Computed values

| compound | space group | experiment | theory | result |
|---|---|---|---|---|
| orthorhombic SrV₃O₇ | #59 | - | r²SCAN+DMFT at 600 K, paramagnetic | largest unscreened (instantaneous) local moment along one axis within DMFT 1.58 Bohr magnetons; largest long-lived local moment along one axis in paramagnetic DMFT 1.00 Bohr magnetons; DMFT band gap in the paramagnetic phase 1.42 eV |
| eta-Mn₃N₂ | - | - | r²SCAN+DMFT at 600 K, paramagnetic | largest unscreened (instantaneous) local moment along one axis within DMFT 3.83 Bohr magnetons; largest long-lived local moment along one axis in paramagnetic DMFT 3.65 Bohr magnetons; paramagnetic DMFT band gap 0.0 eV |
| monoclinic Mg₂Mn₃O₈ | #12 | - | PBEsol+DMFT at 600 K, paramagnetic | largest unscreened (instantaneous) local moment along one axis within DMFT 3.16 Bohr magnetons; largest long-lived local moment along one axis in paramagnetic DMFT 2.96 Bohr magnetons; DMFT band gap in the paramagnetic phase 2.19 eV |
| crednerite CuMnO₂ | - | - | r²SCAN+DMFT at 600 K, paramagnetic | largest unscreened (instantaneous) local moment along one axis within DMFT 3.96 Bohr magnetons; largest long-lived local moment along one axis in paramagnetic DMFT 3.90 Bohr magnetons; DMFT band gap in the paramagnetic phase 1.62 eV |
| rhombohedral KCrF₆ | #148 | - | PBEsol+DMFT at 600 K, paramagnetic | largest unscreened (instantaneous) local moment along one axis within DMFT 1.65 Bohr magnetons; largest long-lived local moment along one axis in paramagnetic DMFT 0.98 Bohr magnetons; DMFT band gap in the paramagnetic phase 0.0 eV |
| tetragonal Gd₂NiO₄ | #139 | - | r²SCAN+DMFT at 600 K, paramagnetic | largest unscreened (instantaneous) local moment along one axis within DMFT 1.87 Bohr magnetons; largest long-lived local moment along one axis in paramagnetic DMFT 1.82 Bohr magnetons |
| spinel MnFe₂O₄ | #227 | MnFe2O4 (Fd-3m): optical gap = 1.5 eV (nanostructure, 6 nm, diffuse reflectance) | PBEsol+DMFT at 600 K, paramagnetic | largest unscreened (instantaneous) local moment along one axis within DMFT 4.80 Bohr magnetons; largest long-lived local moment along one axis in paramagnetic DMFT 4.78 Bohr magnetons; DMFT band gap in the paramagnetic phase 4.56 eV |
| triclinic Li₄Ni₅O₁₀ | #2 | - | PBEsol+DMFT at 600 K, paramagnetic | largest unscreened (instantaneous) local moment along one axis within DMFT 1.87 Bohr magnetons; largest long-lived local moment along one axis in paramagnetic DMFT 1.81 Bohr magnetons; paramagnetic DMFT band gap 0.4 eV |
| wolframite-type MnMoO₄ | - | - | PBEsol+DMFT at 600 K, paramagnetic | largest unscreened (instantaneous) local moment along one axis within DMFT 4.80 Bohr magnetons; largest long-lived local moment along one axis in paramagnetic DMFT 4.78 Bohr magnetons; DMFT band gap in the paramagnetic phase 2.19 eV |
| cubic Ni₂HfO₄ | #227 | - | PBEsol+DMFT at 600 K, paramagnetic | largest unscreened (instantaneous) local moment along one axis within DMFT 1.91 Bohr magnetons; largest long-lived local moment along one axis in paramagnetic DMFT 1.87 Bohr magnetons; DMFT band gap in the paramagnetic phase 4.56 eV |
| monoclinic FeTi₂O₂(PO₄)₂ | #14 | - | PBEsol+DMFT at 600 K, paramagnetic | largest unscreened (instantaneous) local moment along one axis within DMFT 3.88 Bohr magnetons; largest long-lived local moment along one axis in paramagnetic DMFT 3.90 Bohr magnetons; DMFT band gap in the paramagnetic phase 1.5 eV |
| monoclinic Fe₂O₂(TeO₃) | #14 | - | PBEsol+DMFT at 600 K, paramagnetic | largest unscreened (instantaneous) local moment along one axis within DMFT 4.74 Bohr magnetons; largest long-lived local moment along one axis in paramagnetic DMFT 4.71 Bohr magnetons; DMFT band gap in the paramagnetic phase 3.3 eV |